Computed values

| formula | symmetry | theory | remark | result | observed |
|---|---|---|---|---|---|
| delafossite CuGaO2 | R-3m | r2SCAN+D3 | - | length of lattice vector a 2.953 Å; c 17.122 Å | a = 2.977, c = 17.171 Å (delafossite) |
| Cu3 Li1 S4 Ti1 | #215 | vdW-DF3-opt2 | - | length of lattice vector a 5.455 Å | a = 5.506 Å (single crystal, 293 K, single-crystal X-ray diffraction) |
| L21 Ni$_{2}$MnIn | - | PBE | - | length of lattice vector a 6.062 Å | a = 6.068 Å (L2_1) |
| D024 TiPd$_{3}$ | - | LDA | - | length of lattice vector a 5.421 Å; c 8.849 Å | a = 5.49 Å (hP16) |
| hexagonal WC | P-6m2 | B3LYP | - | length of lattice vector a 2.931 Å; c 2.850 Å | a = 2.916, c = 2.844 Å (hexagonal) |
| alpha-CdO4S | - | r2SCAN+rVV10 | - | length of lattice vector a 6.578 Å; unit-cell edge length b 4.659 Å; c 4.690 Å | a = 6.558, b = 4.698, c = 4.719 Å (diffraction, on the paper's own axes) |
| C14 ScOs$_{2}$ | - | vdW-DF2 | - | length of lattice vector a 5.328 Å; c 8.708 Å | a = 5.179, c = 8.484 Å (C14) |
| C14 TiMn$_{2}$ | - | vdW-DF3-opt2 | - | length of lattice vector a 4.691 Å; c 7.761 Å | a = 4.831, c = 7.939 Å (MgZn2 type, X-ray diffraction) |
| ScNi | Pm-3m | LAK | - | length of lattice vector a 3.190 Å | a = 3.171 Å (CsCl type) |
| CuAl2-type FeGe$_{2}$ | - | optB88-vdW | - | length of lattice vector a 5.912 Å; c 4.955 Å | a = 5.89, c = 4.936 Å (4.2 K, neutron powder diffraction) |
| alpha-Li$_{3}$BO$_{3}$ | - | HSE06 | - | length of lattice vector a 3.254 Å; unit-cell edge length b 9.127 Å; c 8.288 Å; beta 101.31 deg | - |
| zircon-type ScPO$_{4}$ | #141 | HSEsol | - | length of lattice vector a 6.541 Å; c 5.746 Å | a = 6.578, c = 5.796 Å (tetragonal) |
| pyrite-type OsTe$_{2}$ | - | AM05 | - | length of lattice vector a 6.381 Å | a = 6.38 Å (C2 (pyrite type), diffraction) |
| GdRh | Pm-3m | optB86b-vdW | - | length of lattice vector a 3.430 Å | a = 3.443 Å (CsCl type) |
| Pd2In3 | P-3m1 | SCAN | - | length of lattice vector a 4.528 Å; c 5.537 Å | a = 4.535, c = 5.512 Å (D5_13) |
| Cs2CdGe3Se8 | P212121 | revPBE | it relaxed far from the starting structure | length of lattice vector a 8.051 Å; unit-cell edge length b 14.969 Å; c 18.450 Å | a = 7.705, b = 12.682, c = 17.821 Å (293 K, diffraction, on the paper's own axes) |